First-principles data

| Compound | Symmetry | Case | Theory | Result | measured |
|---|---|---|---|---|---|
| Sr2H2ClBr | No. 99 | at p = 12 GPa | PBEsol | cell parameter a 3.910 Å; cell length c 6.437 Å; density ρ 4.939 g/cm3; average nearest-neighbor distance 2.521 Å; d_min(H–first shell) 2.319 Å; maximum first-shell bond length around hydrogen 2.322 Å | - |
| RhCo2Ni2C2 | No. 55 | - | PBE | cell parameter a 6.849 Å; length of lattice vector b 7.104 Å; cell length c 2.956 Å | - |
| HoCr2Fe10 | No. 71 | - | PBE | cell parameter a 4.660 Å; length of lattice vector b 8.329 Å; cell length c 8.418 Å | - |
| NbSnO4 | Cmmm | at 9 GPa | PBEsol | cell parameter a 6.700 Å; length of lattice vector b 6.808 Å; cell length c 3.056 Å; density ρ 6.566 g/cm3; average nearest-neighbor distance 2.003 Å; d_min(Nb–first shell) 1.971 Å | - |
| LiAlNb2O6 | No. 25 | at p = 8 GPa | r²SCAN | cell parameter a 2.922 Å; length of lattice vector b 9.369 Å; cell length c 3.949 Å; density ρ 4.850 g/cm3; average nearest-neighbor distance 1.839 Å; d_min(Li–first shell) 2.152 Å | - |
| matlockite PbFCl | - | - | r²SCAN | cell parameter a 4.107 Å; cell length c 7.251 Å; density ρ 7.106 g/cm3; average nearest-neighbor distance 2.719 Å; d_min(Pb–first shell) 2.535 Å; maximum first-shell bond length around lead 2.535 Å | a = 4.106, c = 7.23 Å (matlockite), density 7.05 g/cm³ (tetragonal, 298 K) |
| NiCu3Al4 | No. 123 | under biaxial strain of +0.75% in the (110) plane | PBEsol | cell parameter a 2.938 Å; cell length c 11.76 Å; density ρ 5.845 g/cm3; average nearest-neighbor distance 2.520 Å; d_min(Al–first shell) 2.482 Å; maximum first-shell bond length around aluminum 3.002 Å | - |
| calcite-type VBO3 | - | under biaxial strain of +1% in the (0001) plane | PBE | cell parameter a 4.684 Å; cell length c 14.52 Å; density ρ 3.964 g/cm3; average nearest-neighbor distance 1.523 Å; d_min(B–first shell) 1.391 Å; maximum first-shell bond length around boron 1.391 Å | unstrained VBO3 (R-3c): a = 4.573, c = 14.32 Å (diffraction) |
| YCo5 | No. 191 | under biaxial strain of -1.5% in the (0001) plane | PBEsol | cell parameter a 4.754 Å; cell length c 3.940 Å; density ρ 8.258 g/cm3; average nearest-neighbor distance 2.446 Å; d_min(Y–first shell) 2.745 Å; maximum first-shell bond length around yttrium 3.087 Å | unstrained YCo5 (CaCu5 type, P6/mmm): density 7.618 g/cm³ (X-ray density); unstrained YCo5 (P6/mmm): a = 4.945, c = 3.958 Å (degassed, hydrogen removed) |
| SrAl2Si2 | No. 164 | under biaxial strain of -3% in the (0001) plane | PBE | cell parameter a 4.081 Å; cell length c 7.553 Å; density ρ 3.015 g/cm3; average nearest-neighbor distance 2.615 Å; d_min(Sr–first shell) 3.147 Å; maximum first-shell bond length around strontium 3.147 Å | unstrained SrAl2Si2 (P-3m1): a = 4.183, c = 7.41 Å (single crystal, 90 K, single-crystal diffraction) |
| CoNiB2 | No. 11 | uniaxial strain ε = -0.8% along [001] | PBEsol | cell parameter a 3.887 Å; length of lattice vector b 2.991 Å; cell length c 5.567 Å; density ρ 7.525 g/cm3; average nearest-neighbor distance 1.935 Å; d_min(Ni–first shell) 2.074 Å | - |
| Co3Ni2Si10 | No. 12 | - | PBE | cell parameter a 12.61 Å; length of lattice vector b 3.799 Å; cell length c 9.321 Å; density ρ 4.918 g/cm3; average nearest-neighbor distance 2.312 Å; interaxial angle β in the conventional cell 119.6 degrees | - |
| 18H-SiC | - | under biaxial strain of -2% in the (11-20) plane | PBEsol | cell parameter a 3.040 Å; cell length c 44.45 Å; density ρ 3.322 g/cm3; average nearest-neighbor distance 1.860 Å; d_min(Si–first shell) 1.859 Å; maximum first-shell bond length around silicon 1.875 Å | unstrained SiC (phase not stated): density 3200 kg/m³ (filament); unstrained SiC (α, 19-layer, P3m1): a = 3.073, c = 47.75 Å |
| Zn6S5Se | No. 156 | under biaxial strain of -1% in the (0001) plane | PBEsol | cell parameter a 3.776 Å; cell length c 18.86 Å; density ρ 4.504 g/cm3; average nearest-neighbor distance 2.318 Å; d_min(Se–first shell) 2.380 Å; maximum first-shell bond length around selenium 2.433 Å | - |
| Sr2AlNbO6 | P4/mmm | +0.8% biaxial strain in the (001) plane | LDA | cell parameter a 3.920 Å; cell length c 7.659 Å; density ρ 5.519 g/cm3; average nearest-neighbor distance 2.060 Å; d_min(Nb–first shell) 1.934 Å; maximum first-shell bond length around niobium 1.960 Å | - |
| ordered InP0.25As0.5Sb0.25 | No. 25 | - | PBEsol | cell parameter a 4.341 Å; length of lattice vector b 8.717 Å; cell length c 6.127 Å; density ρ 5.457 g/cm3; average nearest-neighbor distance 2.617 Å; d_min(In–first shell) 2.550 Å | - |